crystal  space group  case  theory  remark  result  lab value
Ge1 Sb2 Se4  I-4m2  pressure: 1.5 GPa  PBEsol  -  volume 25 Å³ per atom  -
Bi1 Ge1 S7 Sb3  P3m1  -  rVV10  -  heat of formation -0.4 eV/atom  -
intermetallic FeCoPd  I4mm  -  EAM (force field)  -  elastic stiffness c44 94.90 GPa; Voigt-Reuss-Hill Poisson ratio ν_VRH 0.376; longitudinal sound velocity vl (polycrystalline) 4.816 km/s; polycrystalline transverse sound velocity 2.150 km/s; Debye temperature (elastic) 310.1 K  -
Ag3 Br1 I2  P-3m1  -  WC  -  volume 26 Å³ per atom  -
beta-NaS  P63/mmc  -1.5% biaxial strain in the (11-20) plane  SCAN  -  hole conductivity effective mass (directional harmonic mean) 0.975 mₑ  -
In2 S1 Se1  P-6m2  under biaxial strain of -2% in the (0001) plane  vdW-DF-C09  -  CBM effective mass 0.11 mₑ  -
Mo1 Re1 S2 Se2  P3m1  -  PBE+D3(BJ)  -  near-Fermi-level density of states (DOS, window half-width ≈ 0.4 eV) 0.455 states/eV per atom; DOS spin polarization near EF 7.93 %; largest on-site spin moment 0.348 μ_B  -
hcp elemental silver  P6_3/mmc  -  SCAN  -  volume 17 Å³ per atom  volume 17.81 Å³/atom (diffraction)
intermetallic CoAgAl2  P4/mmm  treated as non-magnetic  PBEsol  -  near-Fermi-level density of states (DOS, window half-width ≈ 0.4 eV) 0.487 states/eV per atom; energy relative to the ferromagnetically initialized state 25.30 meV per Co atom  -
Li2CoGeO4  P2/m  +2% uniaxial strain along [010]  PBE  -  total magnetic moment per atom 0.4 μ_B/atom  -
δ-AuSn  -  shear strain of +1.5% between the [0001] and [11-20] directions  PBEsol  -  average nearest-neighbor distance ⟨dNN⟩ 2.808 Å; minimum distance from Au to its nearest neighbors 2.770 Å; longest Au–neighbour distance in the first coordination sphere 2.877 Å  -
C1 Hf3 Mo3 N5  P3m1  lattice parameters set to Ti3Mo3CN5 values  PBE  -  near-Fermi-level density of states (DOS, window half-width ≈ 0.4 eV) 0.392 states/eV per atom  -
h-boron nitride  -  +1% uniaxial strain parallel to [11-20]  r²SCAN+rVV10  -  computed bandgap 4.1 eV  unstrained BN (hexagonal, P63/mmc): band gap 6.4 eV (approximate)
ZrMoN2 (zirconium molybdenum nitride)  P-6m2  -  r²SCAN  -  near-Fermi-level density of states (DOS, window half-width ≈ 0.2 eV) 0.407 states/eV per atom  -
bismuth sulfide bromide  -  freestanding sheet, biaxial strain ε∥ = -0.75%  PET-OMat-S (machine-learned potential)  without LO-TO splitting  highest optical phonon frequency at Γ 242 cm^-1  -
hafnium orthosilicate  P321  -  r²SCAN  -  volume 20 Å³ per atom  HfSiO4 (I41/amd): volume 10.73 Å³/atom (diffraction)
Al1 B2 In1 N4  Pm  -  r²SCAN  -  computed minimum direct band gap 1.298 eV  -
SiNb3C2N2  P-6m2  -  PBE  without LO-TO splitting  highest optical phonon frequency at Γ 704 cm^-1  -
S7 Se1 Sn3 Ti1  P3m1  -  PBE  doubtful: it includes the strain energy of another functional's geometry  heat of formation -0.6 eV/atom  -
AlInO3 (aluminum indium oxide)  R-3c  lattice parameters set to ScInO3 values  HSE06  -  computed minimum direct band gap 2.570 eV  -
Cd2 Pb1 Se1 Te2  Imm2  -  mBJ  -  computed bandgap 1.8 eV  -
intermetallic Fe2CoMn  P4/mmm  -  PBE  -  near-Fermi-level density of states (DOS, window half-width ≈ 0.2 eV) 1.541 states/eV per atom; ⟨vF⟩ 2.829 10⁵ m/s; largest on-site spin moment 0.000 μ_B  -
HfZr3N4 (hafnium zirconium nitride)  C2/m  -  PBEsol  -  volume 12 Å³ per atom  -
CoNi2Si6 (cobalt nickel silicide)  I4/mmm  -  PBEsol  -  unit-cell parameter a 3.790 Å; lattice parameter c 16.08 Å; ρ_calc 4.960 g/cm3; average nearest-neighbor distance ⟨dNN⟩ 2.308 Å  -
intermetallic CaLi9Co2  P6/mmm  -  PBE  -  volume 17 Å³ per atom  -
Mg2CdCaS4 (magnesium cadmium calcium sulfide)  Cm  -  SevenNet-0 (machine-learned potential)  -  heat of formation -1.3 eV/atom  -
Li2ThN2 (lithium thorium nitride)  P-3  -  HSEsol  -  computed minimum direct band gap 3.422 eV  -
Mo1 Nb1 Si8 Ti2 Zr4  Cm  -  PBE  -  unit-cell parameter a 10.32 Å; cell parameter along the b axis 7.478 Å; lattice parameter c 8.493 Å; ρ_calc 5.555 g/cm3; average nearest-neighbor distance ⟨dNN⟩ 2.540 Å; conventional unit-cell parameter β 127.2 degrees  -
LiTlF4 (lithium thallium fluoride)  R-3m  -  PBE  without LO-TO splitting  highest optical phonon frequency at Γ 459 cm^-1  -
C14 Laves phase TiFe2  P63/mmc  -2% biaxial strain in the (11-20) plane  PBEsol  -  near-Fermi-level density of states (DOS, window half-width ≈ 0.4 eV) 1.281 states/eV per atom; DOS spin polarization near EF -10.43 %; largest on-site spin moment 0.970 μ_B; average in-plane normal stress (+ tensile, − compressive) -7.640 GPa  TiFe2 (P63/mmc): ordered moment 1.4 μB (for Fe, the largest, on the 6h site, at 4 K)
ZrW2N3  I4/mmm  on the lattice of ZrTi2N3  r²SCAN  -  near-Fermi-level density of states (DOS, window half-width ≈ 0.2 eV) 0.460 states/eV per atom  -
In2GaSb3  I-4m2  -  PET-OMat-S (machine-learned potential)  -  volume 34 Å³ per atom  -